DFT results

Q: What does r²SCAN give for Ra3SiO5 (P-43m)?
A: The heat of formation is -2.94 eV atom⁻¹.

Q: What does r²SCAN give for LaZrAs4 (Pmn21)?
A: The heat of formation is -1.01 eV atom⁻¹.

Task: estimate the r²SCAN+U result for manganese(III) fluoride (#166).
Answer: heat of formation -2.61 eV atom⁻¹
When MnF3 (C2/c) is measured, the formation enthalpy is -1071 kJ/mol (298.15 K).

Q: What does r²SCAN give for TaNSe (#59)?
A: The heat of formation is -1.08 eV atom⁻¹.

Task: estimate the GGA-PBE result for TlFeCl4 (I41/a).
Answer: heat of formation -0.95 eV atom⁻¹

Q: What does r²SCAN give for WCo3B2 (#191)?
A: The heat of formation is -0.05 eV atom⁻¹.

Q: What does r²SCAN+rVV10 give for LaTiI6 (R3)?
A: The heat of formation is -1.30 eV atom⁻¹.

Task: estimate the r²SCAN result for manganese dioxide (#61).
Answer: heat of formation -1.97 eV atom⁻¹
In the lab, MnO2 (P42/mnm) shows a formation enthalpy of -520 kJ/mol (298 K, Kubaschewski thermochemical tables).

Task: estimate the r²SCAN+rVV10 result for Cs2MoSe4 (#62).
Answer: heat of formation -1.04 eV atom⁻¹

Q: What does r²SCAN+rVV10 give for Ga4As2O9 (#150)?
A: The heat of formation is -1.82 eV atom⁻¹.

Q: What does r²SCAN give for K4Ba2MnSi2 (Amm2)?
A: The heat of formation is -0.23 eV atom⁻¹.

Task: estimate the r²SCAN+U result for BiMn3Sb5O18 (#143).
Answer: heat of formation -1.69 eV atom⁻¹